According to DFT (PBE), Ca2CoWS6 (Fm-3m) (at 8 GPa) has a total magnetic moment per atom of 0.09 μB/atom.

According to PBE+U, ZnFe2Al2O7 (C2/c) has a total magnetic moment per atom of 0.00 μB/atom.

According to DFT (PBE), FeCoNi (P3m1) (-3% uniaxial strain along [0001]) has a total magnetic moment per atom of 1.56 μB/atom. In the lab, unstrained Fe0.3333Co0.3333Ni0.3333 (alloy, Fm-3m) shows a saturation moment per atom of 1.7 μB (5 K, SQUID magnetometry).

At the DFT (PBEsol) level, tetragonal CaFeCoSb2 (I-4m2, no. 119) (remark: not the ground state) shows a total magnetic moment per atom of 0.40 μB/atom.

According to DFT-LDA, monoclinic Ni2Cu3Al (Pm, no. 6) (+1.2% biaxial strain in the (001) plane) has a total magnetic moment per atom of 0.10 μB/atom.

According to AM05, hexagonal MnFeBi (P-62m, no. 189) has a total magnetic moment per atom of 1.99 μB/atom.

According to RPBE, post-perovskite calcium iridate has a total magnetic moment per atom of 0.10 μB/atom. When it is measured, the saturation moment per atom is 0.008 μB (polycrystal, 5 K, SQUID magnetometry).

According to r²SCAN+rVV10, orthorhombic CsFeS2 (Immm, no. 71) (+1.5% uniaxial strain along [010]) has a total magnetic moment per atom of 0.00 μB/atom.

According to r2SCAN meta-GGA, orthorhombic KFeTiF6 (Imma, no. 74) has a total magnetic moment per atom of 0.56 μB/atom.

At the r²SCAN+rVV10 level, trigonal VSnSe2S2 (P3m1, no. 156) shows a total magnetic moment per atom of 0.17 μB/atom.

According to DFT (PBE), orthorhombic TiOHCl (Pmm2, no. 25) (+0.8% biaxial strain in the (001) plane) has a total magnetic moment per atom of 0.30 μB/atom.

At the DFT-LDA level, bcc cobalt shows a total magnetic moment per atom of 1.67 μB/atom. When it is measured, the saturation moment per atom is 1.41 μB (bcc).